Simulation summary

formula & space group & system & theory & remark & result & measured \\
\hline
MgMnAu2 & P4/mmm & - & PBEsol & - & magnetic moment 1.02 Bohr magnetons per atom & - \\
Sc₂CuS (110) & Cmcm & 10.5 Å thick & HSE06 & - & density of states N(E) averaged over approximately EF ± 0.2 eV 0.479 states/eV per atom & - \\
corundum-type Ga₂O₃ & - & - & r²SCAN & - & a 4.998 Å; c-axis length 13.47 Å; crystallographic density Dx 6.407 g/cm³; average nearest-neighbor distance 1.932 Å; minimum atomic pair distance r_min 1.932 Å & a = 4.98, c = 13.43 Å (α), density = 6.4666 g/cm³ (α, corundum) \\
hexagonal LaBr₃ & - & - & r²SCAN & - & calculated VBM–CBM gap 3.54 eV & optical gap = 5.4 eV (10 K, synchrotron luminescence excitation spectra) \\
TiVMoCo & P4mm & Al_{Co} defect, substituted fraction x = 1/8 & r²SCAN & - & ΔE_sub -1.92 eV & - \\
CoPd3 & R-3m & (11-20) surface, 4.0 Å film & PBEsol & - & magnetic moment 0.79 Bohr magnetons per atom & - \\
Ti₄Fe₅Ga (110) & P4/mmm & 6.2 Å thick & r²SCAN & doubtful & average nearest-neighbor distance 2.523 Å; extent of the slab's atomic coordinates along the surface normal 5.198 Å; minimum atomic pair distance r_min 2.453 Å & - \\
Hf₄IrAu (110) & P4/mmm & 6.8 Å thick & MS1 & - & density of states N(E) averaged over approximately EF ± 0.2 eV 0.966 states/eV per atom & - \\
Co3Rh5Zn4B4 & P1 & - & PET-OMat-S (machine-learned potential) & - & incompressibility 185 GPa & - \\
NdH2O2Cl & P21/m & - & HSE06 & - & magnetic moment 0.50 Bohr magnetons per atom & - \\
HfTi2SiC4 & P3m1 & - & r2SCAN+rVV10 & - & directionally averaged hole effective mass (harmonic mean) 1.200 mₑ & - \\
Ba₃In₃Ga₂ & P6₃/mmc & Nᵢ× defect, 32-atom simulation cell & r2SCAN+SOC & - & density of states N(E) averaged over approximately EF ± 0.4 eV 0.445 states/eV per atom & - \\
ScNi₂Al₃ & P6₃/mmc & Cu_{Ni} defect, substituted fraction x = 1/16 & r2SCAN-L & doubtful: it includes the strain energy of another functional's geometry & ΔE_sub 0.89 eV & - \\
HfZrAg & P4/nmm & (100) surface, 6.2 Å film & HSE12 & - & calculated VBM–CBM gap 0.00 eV & - \\
YZrBi & I4/mmm & - & SevenNet-0 (machine-learned potential) & - & lowest zone-centre optic mode frequency (negative when imaginary) 45.75 1/cm & - \\
BaCo₂Si₂ & I4/mmm & - & PBEsol & - & lowest zone-centre optic mode frequency (negative when imaginary) 119.5 1/cm & - \\